{"compound": "strontium bismuth oxide Sr2Bi2O7", "space_group": "Imma", "method": "r2SCAN+D3(BJ)+SOC", "cell volume per atom [Å³/atom]": 15.0}
{"compound": "Zr-Fe-Rh compound Zr3FeRh2", "space_group": "P4/mmm", "method": "PET-OMat-S (machine-learned potential)", "heat of formation [eV per atom]": -0.58}
{"compound": "ScTe2", "space_group": "C2/m", "method": "BEEF-vdW", "cell volume per atom [Å³/atom]": 28.0}
{"compound": "Sc-Fe-Ru-In compound Sc2FeRuIn2", "space_group": "Amm2", "method": "hybrid DFT (HSE06)", "calculated E_g (direct) [eV]": 0.927}
{"compound": "In2AlGaAs2Sb2", "space_group": "Pm", "method": "PET-OMat-S (machine-learned potential)", "modulus of rigidity (Hill average) [GPa]": 25.82, "Hill Young's modulus E_H [GPa]": 65.50, "polycrystalline Poisson's ratio ν (Hill average)": 0.268, "empirically estimated Vickers hardness [GPa]": 3.900, "aggregate compressional wave velocity V_P [km/s]": 4.027, "polycrystalline shear wave velocity [km/s]": 2.267}
{"compound": "calcium yttrium sulfide CaYS2", "space_group": "R-3m", "method": "PET-OMat-S (machine-learned potential)", "cell volume per atom [Å³/atom]": 22.0}
{"compound": "La-Co-Ga compound LaCoGa5", "space_group": "P4/mmm", "method": "DFT (r2SCAN)", "lowest zone-center optical phonon frequency (negative if imaginary) [1/cm]": 43.77}
{"compound": "magnesium aluminum hafnium nitride MgAl2HfN4", "space_group": "P2/m", "method": "DFT-PBEsol", "CBM effective mass [m_e]": 0.33}
{"compound": "In2Bi2SO5", "space_group": "P1", "method": "MACE-MPA-0 (machine-learned potential)", "polycrystalline shear wave velocity [km/s]": 2.006, "θ_D^el [K]": 261.6}
{"compound": "Cd2C3", "space_group": "C2/m", "system": "on the lattice of Mg2C3", "method": "hybrid DFT (HSE06)", "lowest zone-center optical phonon frequency (negative if imaginary) [1/cm]": 102.4}
{"compound": "TiZnBi", "space_group": "I4/mmm", "method": "hybrid DFT (HSE06)", "heat of formation [eV per atom]": -0.24}
{"compound": "TiSnPtS6", "space_group": "R3", "system": "+1.2% biaxial strain in the (0001) plane", "method": "HSE06+D3(BJ)", "lowest zone-center optical phonon frequency (negative if imaginary) [1/cm]": 26.01}
{"compound": "Mn-Rh-Al compound MnRh2Al3", "space_group": "P4/mmm", "method": "hybrid DFT (HSE06)", "remark": "without LO-TO splitting", "maximum zone-center phonon frequency (no LO-TO splitting) [1/cm]": 395}
{"compound": "Pd-Pt-In compound PdPtIn2", "space_group": "Fm-3m", "method": "MACE-MPA-0 (machine-learned potential)", "heat of formation [eV per atom]": -0.46}
{"compound": "sodium lead mercury chloride Na2PbHgCl6", "space_group": "R3", "system": "-1.5% uniaxial deformation along [1-100]", "method": "HSEsol+SOC", "calculated band gap [eV]": 3.14}
{"compound": "strontium zinc copper arsenide SrZnCu2As2", "space_group": "P-3m1", "method": "hybrid DFT (HSE06)", "remark": "without LO-TO splitting", "maximum zone-center phonon frequency (no LO-TO splitting) [1/cm]": 181}
{"compound": "CdAg2SiSe2Te2", "space_group": "C2", "method": "HLE16", "calculated band gap [eV]": 1.18}
{"compound": "Mn-Fe-Sn compound MnFe2Sn", "space_group": "Fm-3m", "method": "WC", "remark": "not the ground state", "total magnetic moment per atom [μ_B/atom]": 0.77, "lab value": "MnFe2Sn (P63/mmc): saturation moment per atom = 1.468 μB (polycrystal, 10 K)"}
{"compound": "PtCaSiN", "space_group": "P4/nmm", "method": "DFT (LDA)", "heat of formation [eV per atom]": -1.23}
{"compound": "TaNbCN", "space_group": "P-3m1", "system": "on the lattice of TaMoCN", "method": "DFT-PBEsol", "phonon resistivity ρ_ph perpendicular to c at T = 300 K [uOhm cm]": 25.08, "phonon resistivity ρ_ph parallel to c at T = 300 K [uOhm cm]": 64.62, "electron-phonon mass enhancement parameter λ": 0.632, "electron mean free path at 300 K [nm]": 3.746}
{"compound": "Ni2Si", "space_group": "Fm-3m", "system": "on the lattice of Ir2Si", "method": "DFT-PBEsol", "total magnetic moment per atom [μ_B/atom]": 0.00}
{"compound": "Ag2ScF5", "space_group": "Immm", "system": "at 6 GPa", "method": "DFT-PBEsol", "remark": "without LO-TO splitting", "maximum zone-center phonon frequency (no LO-TO splitting) [1/cm]": 551}
{"compound": "scandium silver oxide ScAgO2", "space_group": "P63/mmc", "system": "+0.5% isotropic strain within the (0001) plane", "method": "DFT (r2SCAN)", "cell volume per atom [Å³/atom]": 14.0}
{"compound": "strontium thorium bromide SrThBr6", "space_group": "R-3", "system": "-2% isotropic strain within the (0001) plane", "method": "DFT (r2SCAN)", "calculated band gap [eV]": 4.38}
{"compound": "indium aluminum antimonide In5AlSb6", "space_group": "P3m1", "method": "hybrid DFT (HSE06)", "calculated band gap [eV]": 0.51}
{"compound": "Ni-Pt-Au compound NiPtAu2", "space_group": "P2/m", "method": "DFT (r2SCAN)", "average DOS within approximately ±0.4 eV of the Fermi level [states/eV per atom]": 0.650, "spin polarization near the Fermi level [%]": -49.97, "highest Γ-point phonon frequency of the simulation cell [1/cm]": 200.2, "highest spin moment of any atom [Bohr magnetons]": 0.990, "mixing enthalpy with respect to R-3m PtAu and R-3m NiAu [meV per atom]": -21.50}
{"compound": "Ti3MoWAl", "space_group": "I4/mmm", "method": "EAM (force field)", "remark": "doubtful: it relaxed to a cell whose proportions differ from the given one's by over 8%", "lowest zone-center optical phonon frequency (negative if imaginary) [1/cm]": 95.88}
{"compound": "hafnium zirconium nickel sulfide HfZrNiS4", "space_group": "Cm", "method": "DFT (r2SCAN)", "remark": "doubtful: the gap is so narrow that the bands may be inverted", "CBM effective mass [m_e]": 0.74}
{"compound": "yttrium molybdenum nitride YMoN3", "space_group": "Ama2", "method": "rev-vdW-DF2", "remark": "doubtful: it includes the strain energy of another functional's geometry", "heat of formation [eV per atom]": -1.09}
{"compound": "La-Ag-Mg-Al compound LaAgMgAl4", "space_group": "P4/mmm", "method": "PET-OMAD-S (machine-learned potential)", "remark": "without LO-TO splitting", "maximum zone-center phonon frequency (no LO-TO splitting) [1/cm]": 290}
{"compound": "Fr2AsOF5", "space_group": "I4mm", "method": "DFT (r2SCAN)", "⟨ε_∞⟩": 2.169, "zero-frequency electronic refractive index (directional average)": 1.473, "refractive index difference n_e − n_o": 0.002}
{"compound": "Pt-Au-Al compound PtAuAl2", "space_group": "Fm-3m", "system": "in the PtPdAl2 lattice", "method": "AM05", "average DOS within approximately ±0.2 eV of the Fermi level [states/eV per atom]": 0.235, "mean Fermi velocity ⟨v_F⟩ [10⁵ m/s]": 11.62}